Calculated properties

Q: What does PBEsol give for InGaAl2N4 [No. 82] (under 2.5 GPa pressure) (remark: without LO-TO splitting)?
A: The highest phonon wavenumber at q = 0 (without LO–TO splitting) is 718 1/cm.

Q: What does HSE06@PBE give for Cd3MgSe3Te [No. 156] (under uniaxial strain of +0.5% in the [11-20] direction)?
A: The calculated bandgap is 1.43 eV.

Q: What does PBEsol give for Nb3TiO8 [No. 10] (under uniaxial strain of +1.5% in the [001] direction)?
A: The lattice parameter a is 4.774 Å, the unit-cell edge length b is 2.912 Å, the c is 9.779 Å, the density ρ is 5.553 g/cm3, the mean nearest-neighbour distance is 1.993 Å and the minimum first-shell coordination distance d_min of Nb is 2.009 Å.

Task: estimate the PBEsol result for Cu2PtO2 [No. 15].
Answer: formation energy per atom -0.15 eV atom⁻¹

Task: estimate the PBE result for ordered ZnS0.75Te0.25 [No. 8].
Answer: formation energy per atom -0.66 eV atom⁻¹

Q: What does LDA give for Zn3Sb2 (trizinc diantimonide) [No. 137]?
A: The density of states within about 0.4 eV of the Fermi energy is 0.139 states/eV per atom.

Q: What does PBE+U give for YCoNb2O8 [No. 13]?
A: The lattice parameter a is 5.119 Å, the unit-cell edge length b is 5.874 Å, the c is 10.90 Å and the interaxial angle β in the conventional cell is 115.4 degrees.

Task: estimate the PET-MAD-S 1.6 (machine-learned potential) result for epsilon-FeSi-type nickel monosilicide.
Answer: average volume per atom 11.2 Å³ per atom
In the lab, NiSi (Pnma) shows a volume of 12.10 Å³/atom (diffraction).

Q: What does rev-vdW-DF2 give for Sn2Si3C4Ge [No. 160] (under 1.5 GPa pressure)?
A: The relative volume change is -1.655 %.

Q: What does HSE06+SOC give for a two-dimensional structure of HfSSe?
A: The calculated lowest direct bandgap is 2.285 eV.

Task: estimate the LDA result for Ca3Ag3AsP2 [No. 143] (remark: doubtful: it includes the strain energy of another functional's geometry).
Answer: energy difference ΔE with respect to the P-62m arrangement having 67% dissimilar-atom pairs 1.704 meV per atom

Q: What does PBEsol give for CdZn3S3Se [No. 6] (+0.5% (001) biaxial strain)?
A: The frequency of the lowest Γ-point optical mode (negative values denote imaginary frequencies) is 44.33 1/cm, the average high-frequency dielectric constant is 6.399 and the mean long-wavelength refractive index is 2.530.

Q: What does PET-OMat-S (machine-learned potential) give for TiSiC2 [P3m1]?
A: The polycrystalline shear modulus in the Voigt-Reuss-Hill approximation is 64.47 GPa, the aggregate Young's modulus Y (VRH) is 172.2 GPa, the single-crystal elastic constant C11 is 320.1 GPa, the single-crystal elastic constant C12 is 105.8 GPa, the single-crystal elastic constant C13 is 88.73 GPa and the single-crystal elastic constant C33 is 361.7 GPa.

Task: estimate the PBEsol result for NiPtAg2Cu4 [No. 123] (+2.4% (001) biaxial strain).
Answer: strain perpendicular to the (001) plane -3.301 %

Q: What does r2SCAN+D3(BJ) give for MoReS2Te2 [Pmn21]?
A: The average volume per atom is 21.5 Å³ per atom.

Task: estimate the HSE06 result for In2Ga2Se3Te [P3m1] (+3.6% shear strain between [11-20] and [0001]).
Answer: calculated bandgap 0.59 eV